Computed values

| crystal | symmetry | system | lab value | method | remark | result |
|---|---|---|---|---|---|---|
| BaK2S2 | P-3m1 | - | - | PBE+D3(BJ) | doubtful | hole mass (harmonic mean over directions) 2.630 m_e |
| C3 Hf1 Ta2 | C2/m | uniaxially strained by -3% along [010] | - | PET-OMat-S (machine-learned potential) | - | volume 11.4 Å³ per atom |
| Al6 As1 P5 | P3m1 | (0001) plane strained biaxially by +2% | - | GGA-PBEsol | - | strain normal to the (0001) plane -1.073 % |
| Al3 C5 Zr3 | P6_3/mmc | uniaxially strained by -1% along [1-100] | - | GGA-PBE | - | volume 12.2 Å³ per atom |
| h-magnesium oxide | P6_3/mmc | - | MgO (Fm-3m): volume = 9.44 Å³/atom (diffraction) | SevenNet-l3i5 (machine-learned potential) | - | volume 11.4 Å³ per atom |
| Cd3 Mg5 S8 | P222 | uniaxially strained by -1% along [100] | - | GGA-PBEsol | - | lattice constant a 5.638 Å; lattice constant b 5.749 Å; lattice constant c 11.50 Å; density 3.187 g/cm³; mean distance to the nearest neighbour 2.458 Å; shortest distance from S to its first shell of neighbours 2.442 Å |
| TiMo2NbS8 | P3m1 | -1% uniaxial strain along [1-100] | - | GFN1-xTB (tight binding) | - | density of states within about 0.4 eV of the Fermi level 0.426 states/eV per atom; energy relative to the unstrained cell 0.583 meV/atom; uniaxial stress, positive in tension -1.226 GPa |
| LaNi2Ge2 | I4/mmm | +0.5% uniaxial strain along [001] | - | LDA | - | density of states within about 0.2 eV of the Fermi level 0.780 states/eV per atom |
| Mo1 Se4 Sn1 | P2/m | constrained to the SnMoS4 lattice | - | LDA | - | density of states within about 0.2 eV of the Fermi level 0.550 states/eV per atom |
| As1 Mg1 Na1 | P4/nmm | (001) plane strained biaxially by -2.4% | - | PBE0@PBE | - | calculated band gap 2.37 eV |
| In1 N2 Sc1 | P4/mmm | uniaxially strained by -0.75% along [001] | - | optB88-vdW | - | calculated band gap 0.28 eV |
| SiGe | P3m1 | +2% biaxial strain in the (10-10) plane | Si0.5Ge0.5 (diamond-type random alloy, Fd-3m): highest zone-centre phonon = 490 cm⁻¹ (film, 300 K, Raman scattering) | GFN1-xTB (tight binding) | without LO-TO splitting | top optical phonon 419 cm⁻¹ |
| Fe1 Mn1 Pt6 | Fm-3m | constrained to the MnFeNi6 lattice | - | PET-OMat-S (machine-learned potential) | - | shear modulus (Hill average) 287.5 GPa; Young's modulus (Hill average) 776.4 GPa; elastic constant C11 1095 GPa; elastic constant C12 747.2 GPa; elastic constant C44 402.8 GPa; Poisson's ratio (Hill average) 0.350 |
| Sb4Si3O12 | I-43d | - | - | MACE-MPA-0 (machine-learned potential) | - | shear modulus (Hill average) 38.94 GPa; Young's modulus (Hill average) 84.10 GPa; elastic constant C11 79.83 GPa; elastic constant C12 10.14 GPa; elastic constant C44 41.94 GPa; Poisson's ratio (Hill average) 0.080 |
| InAuO | P4/mmm | - | - | GGA-PBEsol | doubtful | mean distance to the nearest neighbour 2.338 Å; lattice constant a 3.314 Å; lattice constant c 4.671 Å; mean distance from the Au site to its 4 nearest neighbours 2.344 Å |
| Mg2 O5 Zn3 | Imm2 | - | - | optB88-vdW | - | energy of formation -2.22 eV per atom |
| Al3 Ir1 Ni1 Rh1 | P4mm | - | - | GGA-PBEsol | - | volume 12.8 Å³ per atom |
| CsMnP | P4/nmm | spins ferromagnetic | - | PW91 | - | net moment 0.55 μB per atom |
| Ga3 In1 Se4 | P3m1 | - | - | PET-MAD-S 1.6+D3(BJ) (machine-learned potential) | - | energy of formation -0.67 eV per atom |
| strontium hafnate | R3m | - | - | GGA-PBEsol | doubtful | shortest distance from Sr to its first shell of neighbours 2.723 Å; longest distance from Sr to its first shell of neighbours 3.100 Å |
| 2H-silicon carbide | - | - | SiC (phase not stated): electron mass = 0.6 m_e (mean value) | r²SCAN | - | mean electron mass 0.35 electron masses |
| Mo1 N2 Nb1 | P4/mmm | - | - | PET-OMat-S (machine-learned potential) | - | energy of formation -0.51 eV per atom |
| GeSi2 | I-4m2 | -1% uniaxial strain along [001] | - | GLLB-SC | - | hole mass (harmonic mean over directions) 0.196 m_e |
| Ca1 O6 Sr1 Ti2 | P4/mmm | - | - | GGA-PBE | - | calculated band gap 1.87 eV |
| C1 N1 Nb2 | Imma | - | - | GGA-PBEsol | - | density of states within about 0.4 eV of the Fermi level 0.372 states/eV per atom |
| Pb2 S1 Se1 | P4/nmm | - | - | r2SCAN+rVV10 | - | density 7.899 g/cm³; mean distance to the nearest neighbour 2.977 Å; lattice constant a 4.271 Å; lattice constant c 12.11 Å; mean distance from the Pb site to its 3 nearest neighbours 3.003 Å |
| Ni1 Pt1 | P2 | - | - | MACE-MPA-0 (machine-learned potential) | - | volume 13.6 Å³ per atom |
| WMoS2Se2 | - | sheet | - | GGA-PBE | - | hole mass (harmonic mean over directions) 0.505 m_e |
| Co1 Ge1 Ru1 Si1 | Pmn2_1 | - | - | GGA-PBEsol | - | volume 13.1 Å³ per atom |
| Hf2 O6 Zr1 | I4/mmm | under 12 GPa | - | r²SCAN | - | change in volume -3.977 % |
| Ag1 Cr1 S1 Se1 | R3m | - | - | GGA-PBE | - | energy of formation -0.35 eV per atom |
| GeMgSeTe | P4/mmm | - | - | GGA-PBEsol | - | lowest optical phonon at the zone centre (negative if imaginary) -99.86 cm⁻¹ |